DFT results

tetragonal Fe7Au9 intermetallic [I4/mmm, No. 139] by GGA-PBEsol (remark: not the ground state) → mean atomic volume 15.1 Å³/atom
monoclinic AlCuSSe [Cc, No. 9], P1 chemical order, 67% hetero-pairs by r²SCAN → mean atomic volume 19.9 Å³/atom
MgCdS2 [P-4m2] by MACE-MPA-0 (machine-learned potential) → mean atomic volume 24.7 Å³/atom
tetragonal As2CuIn3S2 [P-4m2, No. 115] by BEEF-vdW → mean atomic volume 26.1 Å³/atom
Hg6SSe2Te3 [Pmm2] by LDA → mean atomic volume 30.4 Å³/atom
zinc-blende PoZn by PET-MAD-S 1.6 (machine-learned potential) → mean atomic volume 31.6 Å³/atom [experiment: volume 31.39 Å³/atom (diffraction)]
hexagonal Cs2AgCuTe2 (cesium silver copper telluride) [P-6m2, No. 187] by mBEEF → mean atomic volume 36.6 Å³/atom
monoclinic NiCu9 intermetallic [Cm, No. 8], under uniaxial strain of -3% in the [001] direction by GGA-PBEsol → mean atomic volume 11.2 Å³/atom
tetragonal Ta3Ni4 intermetallic [I4/mmm, No. 139], under uniaxial strain of +1% in the [100] direction by MACE-MPA-0 (machine-learned potential) → mean atomic volume 14.0 Å³/atom
trigonal Ca3HfMnO9Ti [P3m1, No. 156] by MACE-MPA-0 (machine-learned potential) → mean atomic volume 12.2 Å³/atom
hexagonal VPt3 intermetallic [P63/mmc, No. 194] by MEAM (force field) → mean atomic volume 14.5 Å³/atom [experiment: VPt3 (Pm-3m): volume 14.59 Å³/atom (diffraction)]
monoclinic AsCa3Hg2P3 [Cm, No. 8] by HSE → mean atomic volume 22.8 Å³/atom
trigonal CdHg5S5Se [P3m1, No. 156] by PET-OMAD-S (machine-learned potential) → mean atomic volume 25.8 Å³/atom
SrAgSn [P-6m2] by r²SCAN+D3(BJ)-ATM → mean atomic volume 27.2 Å³/atom
tetragonal ZrNbN (zirconium niobium nitride) [P4/nmm, No. 129] by mBEEF → mean atomic volume 14.2 Å³/atom
tetragonal CaPbMo2O8 (calcium lead molybdenum oxide) [I-4, No. 82] by SevenNet-l3i5 (machine-learned potential) → mean atomic volume 14.6 Å³/atom
monoclinic Ge5Se2Sn3Te6 [Cm, No. 8] by GGA-PBEsol → mean atomic volume 26.8 Å³/atom
β-CCuNS [R3m, No. 160] by GGA-PBEsol → mean atomic volume 16.6 Å³/atom [experiment: CCuNS (Pbca): volume 16.53 Å³/atom (diffraction)]
hexagonal SrPt2Zn3 intermetallic [P6/mmm, No. 191] by GGA-PBEsol → mean atomic volume 18.0 Å³/atom
rhombohedral InSc2Al4N7 (indium scandium aluminum nitride) [R3m, No. 160], +1% equibiaxial strain in (0001) by PET-MAD-S 1.6 (machine-learned potential) → mean atomic volume 12.4 Å³/atom
orthorhombic BrH3Pb [Cmc21, No. 36], pressurized to 5 GPa by HSE06+D3 → mean atomic volume 15.5 Å³/atom
rhombohedral Ag3SSe3Ta [R3m, No. 160] by HSE → mean atomic volume 30.6 Å³/atom
hexagonal Br3I3P2 [P-6, No. 174], pressurized to 3 GPa by LDA → mean atomic volume 26.8 Å³/atom
monoclinic SeTe [C2/m, No. 12] by LDA (remark: doubtful: it relaxed to a cell whose proportions differ from the given one's by over 8%) → mean atomic volume 28.8 Å³/atom
HfZr5S6 [P-62m] by GGA-PBEsol → mean atomic volume 19.1 Å³/atom
tetragonal O3Se [P-421c, No. 114], pressurized to 2 GPa by rev-vdW-DF2 → mean atomic volume 13.8 Å³/atom [experiment: O3Se (P-421c) at ambient pressure: volume 15.32 Å³/atom (diffraction)]
C6H8N2O2 [P21/c], at 1.5 GPa by rVV10 → mean atomic volume 7.9 Å³/atom [experiment: C6H8N2O2 (P21/c) at ambient pressure: volume 9.31 Å³/atom (293 K, diffraction)]
tetragonal BrINa2 [P4/mmm, No. 123] by SevenNet-l3i5 (machine-learned potential) → mean atomic volume 31.4 Å³/atom
rhombohedral AlAs7B6 [R3, No. 146] by r²SCAN → mean atomic volume 14.9 Å³/atom
triclinic C26H8Cl2F14N2O4 [P-1, No. 2] by rVV10 → mean atomic volume 11.1 Å³/atom
layered perovskite Nb2O7Sr2 [Cmc21, No. 36], under uniaxial strain of -1% in the [100] direction by SevenNet-0 (machine-learned potential) → mean atomic volume 14.5 Å³/atom [experiment: unstrained Nb2O7Sr2 (Cmc21): volume 13.58 Å³/atom (diffraction)]
tetragonal CoPtO4 (cobalt platinum oxide) [I41md, No. 109], non-spin-polarized by GGA-PBEsol → mean atomic volume 9.7 Å³/atom